DFT results

hexagonal AuSrAs in P-6m2 | DFT (r2SCAN) | near-Fermi-level density of states (DOS, window half-width ≈ 0.2 eV): 0.058 states/eV per atom
triclinic BiIn₃ZnTe₄ in P1 | hybrid DFT (HSE06) | atomic volume: 35.6 Å³ per atom
tetragonal AlAgZr₂ in I4/mmm, on the lattice of Zr2ZnAl | DFT (r2SCAN) | e-ph resistivity at 300 K (I ∥ ab): 20.50 micro-ohm cm | phonon-induced electrical resistivity in the c direction at 300 K: 35.88 micro-ohm cm | dimensionless electron–phonon coupling λel-ph: 0.450 | mean free path le of conduction electrons at 300 K: 5.104 nm
MgHg2ZnSe4 in R3m, on the lattice of MgHg2ZnS4 | hybrid DFT (HSE06) | calculated Eg: 1.25 eV
cubic Hg₄SeS₃ in P-43m | DFT (PBEsol) | atomic volume: 26.4 Å³ per atom
Ba2CdGa2O6 in C2/m | hybrid DFT (HSE06) | E_form: -1.96 eV per atom
monoclinic Zr₂In₂Ag₂Te₅Se in Pm | PET-MAD-S 1.6 (machine-learned potential) | bulk elastic modulus: 27 GPa
hexagonal MoN (molybdenum mononitride) in P6₃/mmc, +1% uniaxial strain along [0001] | DFT (r2SCAN) | cell length a: 2.839 angstrom | unit-cell parameter c: 11.51 angstrom | crystal density: 9.097 g/cm^3 | avg. NN distance rNN: 2.161 angstrom | shortest Mo–X distance (X in the first shell): 2.140 angstrom | maximum first-shell Mo–neighbour separation r_max: 2.221 angstrom; vs experiment: unstrained MoN (hexagonal): density = 9.18 g/cm³ (theoretical (full) density)
tetragonal copper cadmium germanium selenide, +1.6% uniaxial strain along [100] | HSE12s | atomic volume: 23.5 Å³ per atom
Au2ZnSnSeTe3 in Cm | hybrid DFT (HSE06) | atomic volume: 30.2 Å³ per atom
rhombohedral Cs₄SSe in R-3m | DFT (PBEsol) | calculated Eg: 1.94 eV
trigonal In₂PAs in P3m1, +2.4% biaxial strain in the (0001) plane | DFT (PBEsol) (remark: without LO-TO splitting) | highest Γ-point phonon frequency: 311 cm^-1
monoclinic Ti₂Zr₂Se₇S in Cm | r2SCAN+rVV10 | atomic volume: 23.5 Å³ per atom
triclinic SnTiTa₂S₈ in P-1 | r2SCAN+D3(BJ) | calculated Eg: 0.00 eV
tetragonal RhCoScSi₂ in I-4m2 | DFT (PBEsol) | lowest ω_opt(Γ) (< 0 if imaginary): 167.1 cm^-1
GeSi5C2 in Pmm2, +3.6% uniaxial strain along [100], other dimensions held | hybrid DFT (HSE06) | lowest ω_opt(Γ) (< 0 if imaginary): 111.3 cm^-1
tetragonal B₂NAs in P-4m2 | DFT (PBEsol) | atomic volume: 9.5 Å³ per atom
tetragonal KRbH₂Cl₄ in I422 | DFT (r2SCAN) | εs: 8.4
Ba4Se3Te in I4/mmm | DFT (PBEsol) (remark: doubtful) | CBM effective mass: 0.38 m_0
trigonal HfVS₃Se in P3m1 | rVV10 | crystal density: 5.264 g/cm^3 | avg. NN distance rNN: 2.504 angstrom | cell length a: 3.542 angstrom | unit-cell parameter c: 11.74 angstrom | Hf-site bond length averaged over the 6 nearest neighbours: 2.543 angstrom
Ca3Cd2 in P-3m1 | DFT (r2SCAN) | crystal density: 3.515 g/cm^3 | avg. NN distance rNN: 3.179 angstrom | cell length a: 5.376 angstrom | unit-cell parameter c: 6.512 angstrom | Cd-site bond length averaged over the 11 nearest neighbours: 3.384 angstrom
trigonal Mg₂Hg₂Sr₃P₄ in P-3m1 | DFT (PBEsol) | atomic volume: 24.0 Å³ per atom
tetragonal CuIrMg₄ in I422 | DFT (r2SCAN) | cell length a: 6.335 angstrom | unit-cell parameter c: 5.375 angstrom | crystal density: 5.435 g/cm^3 | avg. NN distance rNN: 2.690 angstrom
tetragonal In₈NP₇ in P-4m2 | r2SCAN+D4 | CBM effective mass: 0.05 m_0
monoclinic V₂MgSe₄ in C2/m | DFT (PBEsol) | E_form: -0.87 eV per atom
rhombohedral ZrHf₃N₃ in R3m | SevenNet-0 (machine-learned potential) | second-order elastic constant C44: 49.51 GPa | Poisson's ratio (Voigt–Reuss–Hill average): 0.363 | aggregate compressional wave velocity VP: 4.745 km/s | vt (polycrystal): 2.203 km/s | Debye temperature from elastic constants: 310.3 K
Hf3NbN4 in P-6m2 | DFT (LDA) | E_form: -1.96 eV per atom
hexagonal Mg₃BN₃ (magnesium boronitride) in P6₃/m, at 12 GPa | DFT (r2SCAN) | atomic volume: 9.3 Å³ per atom; vs experiment: Mg3BN3 (P63/mmc) at ambient pressure: volume = 12.46 Å³/atom (diffraction)
ScNbAl4 in F-43m | DFT (r2SCAN) | lowest ω_opt(Γ) (< 0 if imaginary): 149.3 cm^-1
Sn4Ge7Si in P3m1, -1% biaxial strain in the (0001) plane | WC | near-Fermi-level density of states (DOS, window half-width ≈ 0.4 eV): 0.162 states/eV per atom
hexagonal Sc₂SbBi in P6₃/mmc | hybrid DFT (HSE06) | second-order elastic constant C33: 114.1 GPa | second-order elastic constant C44: 56.32 GPa | Poisson's ratio (Voigt–Reuss–Hill average): 0.251 | aggregate compressional wave velocity VP: 4.294 km/s | vt (polycrystal): 2.477 km/s | Debye temperature from elastic constants: 275.2 K
rhombohedral SiGe in R-3m | DFT (r2SCAN) | cell length a: 3.924 angstrom | unit-cell parameter c: 19.22 angstrom | crystal density: 3.915 g/cm^3 | avg. NN distance rNN: 2.393 angstrom | shortest Ge–X distance (X in the first shell): 2.401 angstrom | maximum first-shell Ge–neighbour separation r_max: 2.423 angstrom